According to GGA-PBEsol, a (101)-oriented surface of Ni2Cu intermetallic [I4_1/amd, tetragonal] (10.3 Å thick layer) has a work function Φ of 4.83 eV.
According to rev-vdW-DF2, a (111)-oriented surface of Rh3Sn intermetallic [Pm-3m, cubic] (11.3 Å thick layer) has a work function Φ of 4.94 eV.
According to HISS, a (100)-oriented ordered In0.5Ga0.5S0.5Se0.5 surface [P2/m, monoclinic] (18.9 Å thick layer) has a work function Φ of 4.84 eV.
At the PBEsol+SOC level, a (100)-oriented surface of YFeGe (yttrium iron germanide) [I4/mmm, tetragonal] (4.0 Å thick layer) shows a work function Φ of 3.50 eV.
According to HSE12s+SOC, a (010)-oriented surface of YTaN2 (yttrium tantalum nitride) [Pnma, orthorhombic] (6.4 Å thick layer) has a work function Φ of 3.34 eV.
At the LDA level, a (100)-oriented film of SrCu2As2 (strontium copper arsenide) (≈11-Å-thick layer with the outermost Cu substituted by Ag, indices in the ordered crystal's lattice basis) shows a work function Φ of 4.19 eV.
According to r²SCAN, the (10-10) surface of Mg3RhPt2 [P-3m1] (7.6 Å film) has a work function Φ of 3.95 eV.
At the HSE06 level, the (010) surface of ScHfAu4 [C2/m] (3.5 Å film) shows a work function Φ of 4.25 eV.
At the r2SCAN+rVV10 level, the (110) surface of Au5Ag4Al [P4/mmm] (8.3 Å film) shows a work function Φ of 4.68 eV.
At the MS-PBEl level, a (110)-oriented surface of MoNiCu2 intermetallic [P4mm, tetragonal] (5.5 Å thick layer) shows a work function Φ of 4.33 eV.
According to HSE06, the (110) surface of FeSi2 [P4/mmm] (7.6 Å film) has a work function Φ of 4.88 eV. Experimentally, FeSi2 (Cmce) has a work function of 4.7 eV (film, ultraviolet photoelectron spectroscopy).
According to mBEEF, the (100) surface of Mg3Ir2Cu [Cmmm] (8.6 Å film) has a work function Φ of 3.92 eV.
At the MGGAC level, a (101)-oriented surface of TaPt intermetallic [P4/mmm, tetragonal] (4.6 Å thick layer) shows a work function Φ of 4.77 eV.
At the r²SCAN level, a (100)-oriented surface of WRh intermetallic [Pmma, orthorhombic] (13.2 Å thick layer) shows a work function Φ of 4.79 eV.
According to r2SCAN+D3(BJ), a 2D form of TaBSe [R-3m, rhombohedral] (2-layer) (remark: doubtful) has a work function Φ of 4.85 eV.
At the HISS level, the (001) surface of In2Al [C2/c] (6.7 Å film) shows a work function Φ of 4.16 eV.